| crystal | symmetry | system | theory | result | lab value |
|---|---|---|---|---|---|
| In2La | Imma | - | SCAN | D(E) averaged from about 0.2 eV below to about 0.2 eV above EF 0.704 states/eV per atom | - |
| AlCoMnNb | F-43m | - | PBEsol | lattice constant a 5.888 angstrom; mass density 7.606 g/cm³; nearest-neighbor distance averaged over all atoms 2.550 angstrom; shortest Co–neighbor distance in the first coordination shell 2.550 angstrom; maximum distance from Co to its first-shell neighbors 2.550 angstrom | - |
| L12 Fe3Pt | Pm-3m | - | PBEsol | net magnetization 2.02 μ_B/atom | saturation moment per atom = 2.2 μB (Cu3Au (L1_2) type, ordered, extrapolated to 0 K, magnetization) |
| cubic Cu2Te | - | at 3 GPa | PBE | lattice constant a 6.095 angstrom; mass density 7.470 g/cm³; nearest-neighbor distance averaged over all atoms 2.639 angstrom; shortest Cu–neighbor distance in the first coordination shell 2.639 angstrom; maximum distance from Cu to its first-shell neighbors 2.639 angstrom; volume change -3.796 % | Cu2Te (fcc cubic, Fm-3m) at ambient pressure: a = 6.1 Å; Cu2Te (phase not stated) at ambient pressure: density = 7.27 g/cm³ |
| PtSe2 | P6_3/mmc | - | vdW-DF-cx | E_form 0.06 eV/atom | - |
| SnBaO3 | Imma | +1.6% uniaxial strain along [001], other dimensions held | PBE+D3 | computed Eg^dir 0.765 eV | unstrained SnBaO3 (cubic perovskite, Pm-3m): smallest direct gap = 3.1 eV (single crystal, optical transmission) |
| ZrPb | Pm-3m | - | PBEsol | volume 23.0 Å³ per atom | - |
| ZnSiPAs | R3m | -3% biaxial strain in the (0001) plane | PBE | volume 20.1 Å³ per atom | - |
| Hf2PbSrO6 | P4/mmm | - | PBEsol | bulk modulus B0 178 GPa | - |
| PbIn4Si | R3m | - | vdW-DF-cx | D(E) averaged from about 0.2 eV below to about 0.2 eV above EF 0.414 states/eV per atom | - |
| VTi2Hf2N5 | I4/mmm | +2% biaxial strain in the (001) plane | PBEsol | D(E) averaged from about 0.2 eV below to about 0.2 eV above EF 0.514 states/eV per atom; strain energy 16.30 meV atom⁻¹; avg. in-plane stress (+ = tension) 12.45 GPa | - |
| GaB5As6 | Pmm2 | -3% uniaxial strain along [001], other dimensions held | PBEsol | strain energy 10.45 meV atom⁻¹; uniaxial tensile stress (negative in compression) -7.120 GPa | - |